DFT results

## Ga3 P1 Sb2 in I-4m2, at a pressure of 1 GPa
HSE results
calculated minimum direct energy gap: 0.929 eV

## TiO2-II, uniaxially strained by +1.2% along [010]
HSE results
calculated minimum direct energy gap: 4.226 eV
observed: unstrained TiO2 (anatase, I41/amd): smallest direct gap = 3.5 eV

## ScGaAlN3 in I4mm, at 2.5 GPa
DD-PBE0 results
calculated minimum direct energy gap: 1.536 eV

## gallium aluminum phosphide (GaAl2P3) in Imm2, (001) biaxial strain, ε = +3%
RS-DDH results
calculated minimum direct energy gap: 2.595 eV

## barium niobium oxide (BaNb2O6) in C2/m, at the lattice parameters of SrNb2O6
RS-DDH results
calculated minimum direct energy gap: 5.661 eV
observed: unstrained BaNb2O6 (C2221): band gap = 3.77 eV (powder, diffuse reflectance)

## CuZnCl3 in Cmc21
HSE06+D3(BJ) results
calculated minimum direct energy gap: 3.245 eV
orientationally averaged effective hole mass (harmonic average): 3.458 mₑ

## N2 Se1 Zr2 in P6_3/mmc
HSE results
calculated minimum direct energy gap: 2.479 eV

## Ge3 O8 Ti1 in Pmmm
r²SCAN results
calculated minimum direct energy gap: 1.825 eV

## Br1 I2 Lu1 in P2_1/m, at the lattice parameters of LaBrI2
HSE results
calculated minimum direct energy gap: 2.883 eV

## Rb2LiIrCl6 in I4/m
DFT-LDA results
calculated minimum direct energy gap: 1.273 eV

## As1 B3 P1 Sb1 in Cm, uniaxially strained by +0.8% along [100]
DD-RSH-CAM results
calculated minimum direct energy gap: 1.582 eV

## stannite Cu2ZnGeS4 in I-42m, uniaxially strained by +0.8% along [001]
HLE17 results
calculated minimum direct energy gap: 1.147 eV
observed: unstrained Cu2ZnGeS4 (stannite, I-42m): band gap = 2.25 eV (300 K, direct)

## tungsten oxide (WO3) in Im-3
HISS results
remark: doubtful
calculated minimum direct energy gap: 2.377 eV
observed: WO3 (P21/c): smallest direct gap = 3.5 eV (direct optical gap, photoelectrochemical)

## Hf2 S4 Se2 Sn1 in P-3m1, +3.6% [0001]/[1-100] shear strain
HSE06+D3 results
calculated minimum direct energy gap: 1.746 eV
E_strained − E_unstrained: 0.406 meV/atom
τ: 0.135 GPa

## S2 Sb2 Sn1 Te2 in R3m, uniaxially strained by +0.8% along [1-100]
HSE results
calculated minimum direct energy gap: 0.190 eV

## tetragonal LaVO4 in I4_1/amd, at a pressure of 1.5 GPa
GGA-PBEsol results
calculated minimum direct energy gap: 3.086 eV

## intermetallic ZrAuGa in F-43m
DD-r2SCANH results
calculated minimum direct energy gap: 1.050 eV

## Ag1 Ge1 Rh1 S4 in Imma, at the lattice parameters of AgRhSnS4
GGA-PBEsol results
calculated minimum direct energy gap: 0.629 eV

## scandium gallium aluminum nitride (Sc2GaAlN4) in P2/m, uniaxially strained by +1% along [100]
HSE results
calculated minimum direct energy gap: 2.312 eV

## Ge1 Mg4 O8 Sn1 in P3m1
r2SCAN50 results
calculated minimum direct energy gap: 7.833 eV

## mercury hafnium chloride (HgHfCl6) in R-3, +4.5% [0001] uniaxial strain, lateral dimensions fixed
GGA-PBEsol results
calculated minimum direct energy gap: 2.082 eV

## Hf4TiS6Se4 in P3m1, -1% uniaxial strain along [1-100]
DFT-LDA results
remark: doubtful: the gap is so narrow that the bands may be crossed or inverted
calculated minimum direct energy gap: 0.167 eV

## cadmium titanium oxide (CdTiO3) in R3c
r2SCAN+D3(BJ) results
calculated minimum direct energy gap: 3.054 eV
observed: CdTiO3 (Pnma): band gap = 2.8 eV (powder, diffuse reflectance)

## Ba3 Na3 P2 Sb1 in P-62m
mBEEF results
remark: doubtful: the cell isn't fully relaxed
calculated minimum direct energy gap: 1.518 eV

## rhombohedral BN, +1.5% biaxial strain in (0001), no Poisson relaxation
HSE results
calculated minimum direct energy gap: 6.004 eV
observed: BN (hexagonal (layered), P63/mmc): smallest direct gap = 6.42 eV (film, 300 K, photocurrent excitation spectroscopy)

## radium sulfide (RaS2) in C2/c, (001) biaxial strain, ε = -0.8%
r²SCAN results
calculated minimum direct energy gap: 2.039 eV

## barium tantalum oxide (Ba2Ta2O7) in Imma
DD-r2SCANH results
calculated minimum direct energy gap: 5.465 eV

## Ag2 Ge1 Mg1 S4 in I-4, at the lattice parameters of MgAg2SnS4
GGA-PBEsol results
calculated minimum direct energy gap: 0.995 eV

## Hf1 N2 O1 Zr1 in I4mm, at a pressure of 6 GPa
HSE results
calculated minimum direct energy gap: 3.264 eV

## CsRbS in P42/mmc
WC results
calculated minimum direct energy gap: 1.953 eV

## Cl6 Na1 Rb1 Te1 in P312, -3.6% [1-100] uniaxial strain, lateral dimensions fixed
GGA-PBEsol results
calculated minimum direct energy gap: 3.158 eV

## MgZn4Se2Te3 in R3m, +2% uniaxial strain along [1-100], other dimensions held
rev-vdW-DF2 results
calculated minimum direct energy gap: 0.399 eV